Calculated properties

We ran HSE06 hybrid DFT on a neutral Sr vacancy in Li2SrAsH [Cmcm] (40-atom cell, from the pure elements) (remark: doubtful: it includes the strain energy of another functional's geometry) and found that its E_form is 4.05 eV. We ran MS-PBEl on the (100) surface of YScSb [P4/nmm] (10.7 Å film) (remark: doubtful: it includes the strain energy of another functional's geometry) and found that its surface formation energy is 1.16 J m-2. When an Al2VTi(100) slab [I4/mmm, No. 139] (5.8 Å slab) is calculated with r2SCAN+SOC (remark: doubtful), the net spin moment is 0.10 μ_B/atom. We ran HSE06 hybrid DFT on Cu2ZnGeTe4 [I-42m] and found that its computed gap between the highest occupied and lowest unoccupied levels is 0.403 eV. When S substituting for O (4-fold site) in La4Ti3O12 [R-3] (1 in 24) is calculated with DFT (PBEsol), the computed largest gap near EF is 1.900 eV and the computed gap between the highest occupied and lowest unoccupied levels is 1.900 eV. In experiments on La4Ti3O12 (R-3), the optical gap is 3.9 eV (at an unstated temperature, from a diffuse-reflectance Tauc plot, on a powder). We ran HSE06 hybrid DFT on an Al5CuNi2(11-20) slab [R3m, No. 160] (4.2 Å slab) and found that its vacuum work function is 4.38 eV. When an Ag atom occupying a Pd lattice site (Ag_Pd) (site 4 of 4) in BiPd9Fe2 [P4/mmm, No. 123] (1/18 substitution) is calculated with DFT (PBEsol), the ΔE_sub is 0.42 eV. When a BiSnAu2(100) slab [Pmmn, No. 59] (8.8 Å slab) is calculated with HISS, the vacuum work function is 4.43 eV. When PtTi2Ge2 [P4/mbm, No. 127] is calculated with DFT (PBEsol), the compression modulus is 164 GPa. We ran DFT (PBEsol) on BaAgCuSeS [C2/m] (remark: doubtful) and found that its mean electronic dielectric constant ε∞ is 8.636 and its directionally averaged long-wavelength refractive index is 2.939. We ran DFT (PBEsol) on Ni4Mo5TaRu6 [Fmm2, No. 42] and found that its mean atomic volume is 13.5 Å³/atom. When the (100) surface of Sc2In3 [P4/m] (10.6 Å film) is calculated with HSE06 hybrid DFT, the electronic density of states near the Fermi level (within about 0.2 eV) is 0.581 states/eV per atom. We ran r2SCAN+SOC on neutral Si on the Sn site (Si_Sn) in SnTi4SiN2 [P-6m2, No. 187] (cell size N_atoms = 32) and found that its electronic density of states near the Fermi level (within about 0.4 eV) is 0.534 states/eV per atom. When a SnTa8(110) slab [I4/mmm, No. 139] (13.9 Å slab) is calculated with DFT (PBEsol), the vacuum work function is 4.92 eV. When a PdLa3(110) slab [Cmcm, No. 63] (7.3 Å slab) is calculated with HSE12, the computed VBM–CBM gap is 0.00 eV. When a (100)-oriented film of In2Pd4Ca (thickness ≈ 8 Å, indices referred to the ordered cell) is calculated with DFT (PBEsol) (remark: doubtful), the electronic density of states near the Fermi level (within about 0.2 eV) is 0.481 states/eV per atom.